Formula & Symmetry & Case & observed & Method & Remark & Result \\
\hline
ordered Sn0.25Si0.75 & P-4m2, tetragonal & shear strain of +1.8% between the [100] and [001] directions & - & HSE06@PBE & - & calculated electronic band gap 0.70 eV \\
InGaO3 & P63/mmc, hexagonal & - & - & vdW-DF2 & - & E_form -1.76 eV atom⁻¹ \\
MnFe2Co & Cmmm, orthorhombic & under biaxial strain of +4.5% in the (100) plane, other dimensions fixed & - & GGA-PBEsol & - & calculated electronic band gap 0.00 eV \\
MnPtAs & P42/mmc, tetragonal & - & - & GGA-PBEsol & - & E_form -0.10 eV atom⁻¹ \\
HgS & P3221, trigonal & - & volume 23.55 Å³/atom (diffraction) & GGA-PBE & doubtful & mean atomic volume 28.0 Å^3/atom \\
GeAs2S2Te2 & R3m, rhombohedral & - & - & GGA-PBE & doubtful: the gap is so narrow that the bands may be crossed or inverted & calculated electronic band gap 0.11 eV \\
cubic CsSnBr3 & Pm-3m, cubic & (110) biaxial strain, ε = +0.5% & - & r²SCAN & doubtful: the result may have an error that comes from the set-up or the analysis & average electron effective mass 0.14 m₀ \\
Ti & Fm-3m, cubic & (110) biaxial strain, ε = -3% & - & GGA-PBE & - & density of electronic states g(E) within roughly 0.2 eV on either side of the Fermi level 1.664 states/eV per atom; Fermi velocity averaged over the Fermi surface 3.474 10⁵ m/s; elastic strain energy 19.31 meV atom⁻¹; mean in-plane stress (negative in compression) -5.351 GPa \\
B3Al2P5 & R3m, rhombohedral & - & - & GGA-PBE & - & mean atomic volume 15.2 Å^3/atom \\
PtRu3GeSi3 & Pm & - & - & r2SCAN+rVV10 & - & calculated electronic band gap 0.00 eV \\
cubic CsO4Cl & F-43m, cubic & (001) biaxial strain, ε = +2.4% & - & DFT-LDA & without LO-TO splitting & highest Γ-point phonon frequency 1094 cm^-1 \\
Ni3Sn2Sb2 & C2/m, monoclinic & - & - & GGA-PBE & - & density of electronic states g(E) within roughly 0.2 eV on either side of the Fermi level 0.401 states/eV per atom \\
ordered Ge0.625Si0.375 & P3m1, trigonal & (0001) biaxial strain, ε = +1% & - & PET-OMat-S (machine-learned potential) & - & mean atomic volume 22.8 Å^3/atom \\
CaMn2Si4O12 & C2, monoclinic & - & - & r2SCAN+rVV10 & - & net spin moment 0.42 μ_B/atom \\
PtCoGe2 & Pmc21, orthorhombic & - & - & SevenNet-l3i5 (machine-learned potential) & - & K0 142 GPa \\
BaZrTe3 & P63/mmc & - & - & GGA-PBE & - & D_calc 5.809 g/cm³; average nearest-neighbour interatomic distance 3.106 Å; lattice constant a 7.786 Å; unit-cell parameter c 6.658 Å; mean distance d_avg of the 2 nearest atoms from the Te site 2.909 Å \\
Li2ScTaRh4 & R-3m, rhombohedral & - & - & GGA-PBE & - & D_calc 9.171 g/cm³; average nearest-neighbour interatomic distance 2.630 Å; lattice constant a 4.375 Å; unit-cell parameter c 21.34 Å; mean distance d_avg of the 8 nearest atoms from the Ta site 2.647 Å \\
ZrSnSe4 & - & sheet, in-plane εxx = εyy = +1.6% & - & PET-MAD-S 1.6 (machine-learned potential) & - & elastic strain energy 5.052 meV atom⁻¹; mean normal membrane stress (tension positive) 1.154 N/m \\
Pt5TlSi & P4/mmm & - & - & GGA-PBEsol & - & calculated electronic band gap 0.00 eV \\
InGaMgO4 & R3m, rhombohedral & (0001) biaxial strain, ε = +3% & - & GGA-PBEsol & - & lattice constant a 3.446 Å; unit-cell parameter c 24.62 Å; D_calc 5.369 g/cm³; average nearest-neighbour interatomic distance 1.990 Å; distance from indium to the closest atom in its first coordination shell 2.216 Å; distance from indium to the furthest atom in its first coordination sphere 2.245 Å \\
V3BiSb & R-3m & +0.5% biaxial strain in the (0001) plane & - & r²SCAN & - & calculated electronic band gap 0.00 eV \\
Cd3ZnS3Se & P3m1, trigonal & - & - & GGA-PBE & - & mean atomic volume 25.5 Å^3/atom \\
YSi2TaO8 & I-4, tetragonal & - & - & GGA-PBE & - & mean atomic volume 10.2 Å^3/atom \\
ordered Al0.5In0.5P & P-3m1, trigonal & - & Al0.5In0.5P (alloy, F-43m): smallest direct gap 2.69 eV (film, 5 K) & r2SCAN+D3(BJ) & - & calculated electronic band gap 0.00 eV \\
ordered Ge0.75Sn0.25 & P21/m, monoclinic & (001) biaxial strain, ε = +1.6% & - & r²SCAN & - & mean atomic volume 26.4 Å^3/atom \\
NbWGeSi3 & Amm2 & +3.6% biaxial strain in the (100) plane & - & PET-OMat-S (machine-learned potential) & - & elastic strain energy 50.13 meV atom⁻¹; mean in-plane stress (negative in compression) 13.81 GPa \\
BaSrHf2O6 & P4/mmm, tetragonal & uniaxially strained by -1% along [110] & - & r²SCAN & - & mean atomic volume 14.1 Å^3/atom \\
PbBiSbTe4 & I-4m2, tetragonal & at 3 gigapascals & - & GFN1-xTB (tight binding) & - & mean atomic volume 30.0 Å^3/atom \\
4H-ZnS & P63mc & - & - & SevenNet-l3i5 (machine-learned potential) & - & total-energy difference E − E_R3m 0.90 meV atom⁻¹ \\
CaCdCo4O8 & F-43m & - & - & PW91 & - & calculated electronic band gap 0.71 eV \\
rock-salt InN & Fm-3m & on the lattice of HfN & InN (rock-salt, Fm-3m): bulk modulus 163 GPa (high-pressure phase, zero-pressure value, energy-dispersive XRD) & MACE-MPA-0 (machine-learned potential) & - & K0 305 GPa \\
In4HfGeSi2O14 & Cm, monoclinic & - & - & HSE & - & calculated electronic band gap 4.23 eV \\